Computed values

We ran rVV10+SOC on PbCdSe2 (lead cadmium selenide) (No. 115) and found that its volume is 34.8 Å³ per atom. We ran r2SCAN on ReNiB2 (rhenium nickel boride) (No. 38) and found that its density is 12.23 g/cm³, its mean distance to the nearest neighbour is 2.030 Å, its lattice constant a is 3.085 Å, its lattice constant b is 3.047 Å, its lattice constant c is 7.696 Å and its mean distance from the Ni site to its 6 nearest neighbours is 2.211 Å. When SrCoO2 (strontium cobalt oxide) (No. 152) is calculated with rigid-ion Morse (force field), the volume is 15.6 Å³ per atom. We ran LDA on 4H-tin disulfide and found that its calculated smallest direct gap is 1.363 eV. Experimentally, SnS2 (CdI2 type (C6), P-3m1) has a smallest direct gap of 2.88 eV (direct transition, optical absorption). We ran r2SCAN on MgHg6Se5Te2 (No. 160) and found that its lattice constant a is 4.442 Å, its lattice constant c is 75.85 Å, its density is 7.217 g/cm³, its mean distance to the nearest neighbour is 2.689 Å, its shortest distance from Mg to its first shell of neighbours is 2.567 Å and its longest distance from Mg to its first shell of neighbours is 2.754 Å. We ran HSE03 on BaCu2As2 (barium copper arsenide) (No. 129) ([001], [100] shear strain component = +2.4%) and found that its density of states within about 0.2 eV of the Fermi level is 0.331 states/eV per atom, its energy relative to the unstrained cell is 2.075 meV/atom and its shear stress is 1.380 GPa. When Hg2Mg2Se3Te (P-4m2) is calculated with MS1, the hole mass (harmonic mean over directions) is 0.198 m_e. When AgCNS (R3m) is calculated with PBEsol, the volume is 21.7 Å³ per atom. Experiment gives AgCNS (C2/c) a volume of 17.71 Å³/atom (diffraction). We ran HSE06+D3(BJ) on Hf2SSeTe2 (No. 6) and found that its volume is 25.4 Å³ per atom. We ran HSE03 on γ-molybdenum monocarbide (-2% (0001) biaxial strain) (remark: without LO-TO splitting) and found that its highest zone-center phonon frequency is 651 cm⁻¹. When La2InFeO6 (lanthanum indium iron oxide) (No. 148) (using the La2GaFeO6 cell parameters) is calculated with r2SCAN (remark: without LO-TO splitting), the highest zone-center phonon frequency is 771 cm⁻¹. When InGa2Al3Sb6 (indium gallium aluminum antimonide) (No. 156) (-1% (11-20) biaxial strain) is calculated with r²SCAN+SOC, the volume is 29.7 Å³ per atom. When Ti8PbGe3 (titanium lead germanide) (No. 44) is calculated with PBEsol, the volume is 16.0 Å³ per atom. We ran PBEsol on the Ti-Au compound TiAu5 (No. 189) and found that its elastic constant C44 is 33.47 GPa, its Drude plasma energy (mean over directions) is 4.258 eV, its Drude plasma energy (in the basal plane) is 3.933 eV, its Drude plasma energy (along c) is 4.842 eV, its resistivity times mean free path, ρλ (mean over directions) is 12.60 10⁻¹⁶ Ω m² and its resistivity times mean free path, ρλ (in the basal plane) is 16.55 10⁻¹⁶ Ω m². We ran r2SCAN on InGa3NAs3 (No. 6) and found that its volume is 20.6 Å³ per atom. We ran r2SCAN on the Ba-Sc-Pd-Cd compound BaScPdCd (No. 160) and found that its lowest optical phonon at the zone centre (negative if imaginary) is 64.56 cm⁻¹. We ran HSE06 on CoSi2Al6 (No. 189) (using the CoGa2Al6 cell parameters) and found that its density of states within about 0.2 eV of the Fermi level is 0.302 states/eV per atom. When the Bi-Pt compound Bi2Pt (No. 225) is calculated with PET-OMAD-S (machine-learned potential), the longitudinal speed of sound in a polycrystal is 2.902 km/s, the transverse speed of sound in a polycrystal is 1.181 km/s and the elastic Debye temperature is 134.3 K. Experimentally, Bi2Pt (cubic beta phase, Pa-3) has a Debye temperature of 199 K (single crystal, calorimetric, relaxation calorimetry). We ran SevenNet-l3i5+D3(BJ) (machine-learned potential) on In4AlGaP2As4 (No. 8) and found that its bulk modulus is 60 GPa. When NbBrCl (No. 156) (using the VBrCl cell parameters) is calculated with LDA (remark: doubtful: a missing or small moment may come from starting with too little spin, or none), the calculated band gap is 0.00 eV. When Mg2Pd3Zn (P4/mmm) is calculated with MACE-MPA-0 (machine-learned potential) (remark: doubtful: it relaxed to a cell whose proportions differ from the given one's by over 8%), the lowest optical phonon at the zone centre (negative if imaginary) is 85.50 cm⁻¹. We ran LDA on SrRu2O6 (P-31m) (-4.5% biaxial strain in the (0001) plane, other dimensions held) (remark: without LO-TO splitting) and found that its highest zone-center phonon frequency is 690 cm⁻¹. In the lab, unstrained SrRu2O6 (layered hexagonal, Ru honeycomb, P-31m) shows a highest zone-centre phonon of 632.5 cm⁻¹ (powder, 300 K, polarized Raman). We ran PBEsol on the Sr-Pt-Zn compound SrPt2Zn3 (No. 191) ([11-20], [1-100] shear strain component = +1.12%) and found that its calculated band gap is 0.00 eV. We ran PBEsol on CeAg2Ga (Fm-3m) and found that its volume is 20.0 Å³ per atom.